Computed values

| Crystal | Symmetry | System | Functional | Remark | Result | expt. |
|---|---|---|---|---|---|---|
| Rb2NaRhCl6 (10-10) | P-3m1, No. 164 | 12.0 Å slab | mBEEF | doubtful: it includes the strain energy of another functional's geometry | γ_surf 0.14 J/m2 | - |
| TiNb2Pt | P42/mmc | Sc substituting for Ti, 1 in 8 | HSE06 hybrid DFT | - | N(E) within ~0.4 eV of EF 0.522 states/eV per atom | - |
| In3S4 | I41/amd, No. 141 | magnesium on the indium site (Mg_In) (6-fold site), on 1 of 12 sublattice sites | HSE06 hybrid DFT | - | N(E) within ~0.4 eV of EF 0.253 states/eV per atom | - |
| C54 TiGe2 | Fddd | - | DFT-LDA | - | average volume per atom 15.3 A^3/atom | volume 15.97 Å³/atom (diffraction) |
| Mg3La4Y | P4/mmm | Sr substituting for La (13-fold site), 1 in 16 | BEEF-vdW | doubtful: it includes the strain energy of another functional's geometry | ΔE_sub 0.43 eV | - |
| L12-ordered Au3Cu | - | palladium on the copper site (Pd_Cu), Pd doping level: 6.25% | r2SCAN meta-GGA | - | a-axis lattice constant 4.013 Å; average distance from the impurity site to the 12 nearest atoms 2.869 Å; lattice volume change on a per-atom basis 0.171 % | - |
| Fr2MgS2 | Ibam, No. 72 | - | r2SCAN meta-GGA | - | a-axis lattice constant 7.556 Å; unit-cell edge length b 14.22 Å; lattice constant c 6.581 Å | - |
| Ba2Au4Ga3Sb | C222, No. 21 | calcium on the barium site (Ca_Ba), on 1 of 6 sublattice sites | DFT (PBEsol) | - | N(E) within ~0.4 eV of EF 0.476 states/eV per atom | - |